{"compound": "Mo6PbS8 Chevrel phase", "system": "compare: mixture", "method": "PBEsol against the same mixture", "PBEsol decomposition energy ΔE_decomp (compound minus competing-phase mixture) [meV per atom]": 23}
{"compound": "tetragonal La2Mo5N9 (lanthanum molybdenum nitride)", "space_group": "P4/mmm, No. 123", "method": "r²SCAN", "magnetization M [μB/atom]": 0.00}
{"compound": "tetragonal SrPt2Cu2Si4 (strontium platinum copper silicide)", "space_group": "P42mc, No. 105", "system": "ISPIN = 1", "method": "r²SCAN", "formation energy from the elements [eV atom⁻¹]": -0.40}
{"compound": "rhombohedral Pa2O4S", "space_group": "R-3m, No. 166", "system": "gap: HSE06, wavelength: 589, thickness: 500", "method": "r²SCAN", "computed Kane parameter E_p for the transition across the lowest direct bandgap [eV]": 1.03}
{"compound": "trigonal FeKIO6", "space_group": "P312, No. 149", "method": "r²SCAN+U", "formation energy from the elements [eV atom⁻¹]": -1.03}
{"compound": "K2NiAs2", "space_group": "Cmcm", "method": "r²SCAN", "maximum on-site magnetic moment [Bohr magnetons]": 0.14, "net magnetization [T]": 0.04, "absolute spin polarisation at the Fermi level [%]": 49}
{"compound": "cubic intermetallic KNaCaPb", "space_group": "F-43m, No. 216", "method": "r²SCAN", "ρ [g/cm³]": 4.07, "E_compound − E_competing phases [meV per atom]": 43, "cohesion energy [eV atom⁻¹]": 2.05}
{"compound": "orthorhombic NaCo3O6 (sodium cobalt oxide)", "space_group": "Cmcm, No. 63", "method": "r²SCAN", "cell volume per atom [Å³ per atom]": 11.3}
{"compound": "tetragonal TmMn4Ge2 (thulium manganese germanide)", "space_group": "P42/mnm, No. 136", "method": "r²SCAN", "remark": "4f moments left out", "energy of the lowest non-ferromagnetic order relative to the ferromagnetic state [meV per magnetic atom]": -218}
{"compound": "NiAl", "space_group": "P213", "system": "compare: structure", "method": "PBEsol", "volume calculated with the PBEsol functional [Å³ per atom]": 11.98, "formation energy calculated with the PBEsol functional [eV atom⁻¹]": -0.642, "measured": "NiAl (Pm-3m): volume = 11.96 Å³/atom (diffraction), formation enthalpy = -117 kJ/mol"}
{"compound": "monoclinic MnO2 (manganese oxide)", "space_group": "C2/m, No. 12", "system": "element: Li", "method": "r²SCAN+U", "average Li binding energy at interstitial sites [eV atom⁻¹]": 3.23, "average lithium insertion voltage [V]": 3.23, "volumetric swelling on lithium uptake [%]": -0.1, "lithium uptake in atoms per formula unit": 0.4, "energy above the convex hull of competing phases when fully loaded with lithium [meV per atom]": 47}
{"compound": "monoclinic FePSe", "space_group": "P21/c, No. 14", "method": "r²SCAN", "formation energy from the elements [eV atom⁻¹]": -0.27}
{"compound": "UZrC2", "space_group": "R-3m", "method": "r²SCAN", "remark": "the crystal is unstable", "negative of the reaction energy with ice [eV per molecule]": 3.66}
{"compound": "CsMn2F5", "space_group": "I422", "method": "r²SCAN", "magnetization M [μB/atom]": 0.00}
{"compound": "tetragonal Ba2HfMoO6 (barium hafnium molybdenum oxide)", "space_group": "P4/mmm, No. 123", "method": "r²SCAN+U", "ρ [g/cm³]": 7.61, "E_compound − E_competing phases [meV per atom]": 18, "D(E_F) [per eV per atom]": 0.08}
{"compound": "orthorhombic Na2PdTe2 (sodium palladium telluride)", "space_group": "Cmc21, No. 36", "method": "HSE06", "magnetization M [μB/atom]": 0.00}
{"compound": "hcp Zr", "method": "PBE", "ρ [g/cm³]": 6.48, "E_compound − E_competing phases [meV per atom]": 0, "cohesion energy [eV atom⁻¹]": 6.20, "D(E_F) [per eV per atom]": 0.97, "measured": "density = 6.51 g/cm³ (hexagonal, 298 K), cohesive energy = 6.34 eV per atom (sublimation enthalpy)"}
{"compound": "tetragonal RhLaAsO", "space_group": "P4/nmm, No. 129", "method": "PBE", "cell volume per atom [Å³ per atom]": 18.4}
{"compound": "Rb2AuF4", "space_group": "I4/mmm", "method": "r²SCAN", "magnetization M [μB/atom]": 0.14}
{"compound": "monoclinic BaCoAlO4 (barium cobalt aluminum oxide)", "space_group": "Pm, No. 6", "method": "r²SCAN+U", "magnetization M [μB/atom]": 0.00}
{"compound": "LuScPt2In", "space_group": "P4/mbm", "system": "no spin", "method": "r²SCAN", "computed E_gap [eV]": 0.00}
{"compound": "orthorhombic Rb2LiTaO4 (rubidium lithium tantalum oxide)", "space_group": "Cmc21, No. 36", "method": "r²SCAN+rVV10", "computed E_gap [eV]": 4.45}
{"compound": "cubic intermetallic Mn2RhPd", "space_group": "Fm-3m, No. 225", "method": "PBE", "maximum on-site magnetic moment [Bohr magnetons]": 3.78, "net magnetization [T]": 0.00, "absolute spin polarisation at the Fermi level [%]": 0.0, "energy of the lowest non-ferromagnetic order relative to the ferromagnetic state [meV per magnetic atom]": -52}
{"compound": "trigonal EuB2O3F2", "space_group": "P321, No. 150", "method": "r²SCAN+U, with Eu²⁺ and U = 5 eV", "lowest empty 4f level in r2SCAN+U [eV]": 13.4, "uppermost filled 4f level position calculated with r2SCAN + Hubbard U [eV]": 2.7}
{"compound": "orthorhombic MnCrO4 (manganese chromium oxide)", "space_group": "Pca21, No. 29", "method": "r²SCAN+U", "magnetization M [μB/atom]": 0.83, "measured": "Mn0.5Cr0.5O2 (alloy, orthorhombically distorted rutile, CaCl2 type, Pnnm): saturation moment per atom = 0.107 μB"}
{"compound": "tetragonal Rb2MnCl5 (rubidium manganese chloride)", "space_group": "P4/mmm, No. 123", "method": "HSE06", "bandgap calculated with the HSE06 hybrid functional [eV]": 2.25}
{"compound": "VMnFe4Si2", "space_group": "P4/mmm", "method": "r²SCAN", "formation energy from the elements [eV atom⁻¹]": -0.27}
{"compound": "monoclinic TcMoNbCsS3", "space_group": "P21/m, No. 11", "method": "r²SCAN+rVV10", "magnetization M [μB/atom]": 0.00}
{"compound": "tetragonal TaMnO3F", "space_group": "P41, No. 76", "system": "element: Mn", "method": "PBEsol+U+V (U and V by linear response)", "maximum atomic moment m_max within PBEsol+U+V [Bohr magnetons]": 4.13}
{"compound": "CaNiO3", "space_group": "C2/m", "method": "r²SCAN+U", "cell volume per atom [Å³ per atom]": 11.0}
{"compound": "rhombohedral Fe2Cr2O9 (iron chromium oxide)", "space_group": "R-3, No. 148", "method": "r²SCAN+U", "maximum on-site magnetic moment [Bohr magnetons]": 3.67, "net magnetization [T]": 0.00, "energy of the lowest non-ferromagnetic order relative to the ferromagnetic state [meV per magnetic atom]": -152.4}
{"compound": "SbB2O4F", "space_group": "P31", "method": "r²SCANh", "computed direct gap E_g^dir [eV]": 5.66, "computed band-gap energy (incl. SOC) [eV]": 5.50, "ρ [g/cm³]": 4.48, "E_compound − E_competing phases [meV per atom]": 8}